First-principles data

With SG4, we obtain for monoclinic Pt2Cu3 (C2/m) a cell volume per atom of 13.0 Å³ per atom. Calculations on cubic VPtGa (F-43m) with DFT (PBEsol) yield a cell volume per atom of 16.4 Å³ per atom. Calculations on rhombohedral YPdZn4 (R3m) with WC yield a cell volume per atom of 16.3 Å³ per atom. Calculations on monoclinic RbKS5 (Cm) (at 4.5 GPa) with r2SCAN meta-GGA yield a cell volume per atom of 24.1 Å³ per atom. Calculations on tetragonal Li2MgZnBi2 (P-4m2) with BLYP yield a cell volume per atom of 26.8 Å³ per atom. Calculations on InGa2AlN2P2 (Pm) with HSE06 hybrid DFT yield a cell volume per atom of 16.4 Å³ per atom. Calculations on rhombohedral tantalum(IV) selenide (TaSe2) (R-3m) with rVV10 yield a cell volume per atom of 23.2 Å³ per atom. As measured, TaSe2 (P63/mmc) has a volume of 21.58 Å³/atom (diffraction). Calculations on trigonal Pt3Pd2Cu (P-3m1) with EAM (force field) yield a cell volume per atom of 14.2 Å³ per atom. Calculations on orthorhombic BeCdO2 (Pmn21) with HISS+SOC yield a cell volume per atom of 10.1 Å³ per atom. Calculations on tetragonal Ag5Al (P4/mmm) with PET-MAD-S 1.6 (machine-learned potential) yield a cell volume per atom of 17.0 Å³ per atom. With HSEsol, we obtain for orthorhombic Pt3Au6ZnHg2 (Cmm2) (ε_biax = -2% in the (100) plane) a cell volume per atom of 16.5 Å³ per atom. Calculations on cubic Mn2CrSn (F-43m) with HSE06 hybrid DFT yield a cell volume per atom of 19.0 Å³ per atom. With PET-OMAD-S (machine-learned potential), we obtain for trigonal AlB5N6 (P3m1) (ε_biax = +1.5% in the (0001) plane) a cell volume per atom of 6.8 Å³ per atom. With DFT-LDA, we obtain for TaRu2In (Fm-3m) a cell volume per atom of 15.2 Å³ per atom. With PET-OMat-S (machine-learned potential), we obtain for hexagonal Ti3Cu3SiGe2 (P-62m) a cell volume per atom of 14.4 Å³ per atom. Calculations on tetragonal AuAgIn (P4/nmm) with r2SCAN meta-GGA yield a cell volume per atom of 19.3 Å³ per atom. With PET-OMat-S (machine-learned potential), we obtain for orthorhombic Al4NAs3 (Pmm2) a cell volume per atom of 19.5 Å³ per atom. Calculations on hexagonal La2Ni2GeP (P-6m2) with DFT (PBEsol) yield a cell volume per atom of 19.5 Å³ per atom. With SOGGA11, we obtain for tetragonal CaZrIr2Al (I-4m2) a cell volume per atom of 20.7 Å³ per atom. Calculations on trigonal Cd4Mg2Se5Te (P3m1) (at 0.5 GPa) with DFT (PBEsol) yield a cell volume per atom of 28.2 Å³ per atom. With r²SCANh, we obtain for Ga2Se2Te (I41md) (-1.5% biaxial strain in the (110) plane) a cell volume per atom of 28.5 Å³ per atom. In the lab, unstrained Ga2Se2Te (I41md) shows a volume of 28.26 Å³/atom (diffraction). Calculations on BaHfP2O8 (C2/m) with CHGNet 0.3.0+D3(BJ) (machine-learned potential) yield a cell volume per atom of 15.0 Å³ per atom. Calculations on hexagonal ordered Mg0.75Zn0.25O (P-6m2) (uniaxial strain ε = +3% along [11-20]) with r2SCAN meta-GGA yield a cell volume per atom of 11.1 Å³ per atom. With DFT-LDA, we obtain for La3SnO (Pm-3m) (+0.8% biaxial strain in the (001) plane) a cell volume per atom of 25.0 Å³ per atom. Calculations on tetragonal Ti3RuAg4 (P4/mmm) with DFT (PBEsol) yield a cell volume per atom of 15.8 Å³ per atom. Calculations on tetragonal RhCu2 (I4/mmm) with PET-OMat-S (machine-learned potential) yield a cell volume per atom of 12.7 Å³ per atom. Calculations on tetragonal CaScPt2Al (I-4m2) with DFT (PBEsol) yield a cell volume per atom of 20.0 Å³ per atom. Calculations on tetragonal Mg2ZnCdS4 (I-4) with r2SCAN meta-GGA yield a cell volume per atom of 22.5 Å³ per atom. With DFT (PBEsol), we obtain for Al4AsSb3 (P-4m2) (-2% uniaxial strain along [100]) a cell volume per atom of 27.4 Å³ per atom. With PET-OMat-S (machine-learned potential), we obtain for tetragonal RhAg4 (I4/m) (uniaxial strain ε = -1.2% along [001]) a cell volume per atom of 16.9 Å³ per atom. With DFT (PBEsol), we obtain for rhombohedral Cs4ZnP2 (R-3m) (ε_biax = +1.6% in the (0001) plane) a cell volume per atom of 42.0 Å³ per atom. Calculations on ScAgSe2 (R3m) (-1.5% uniaxial strain along [0001]) with PET-OMat-S+D3(BJ) (machine-learned potential) yield a cell volume per atom of 23.0 Å³ per atom.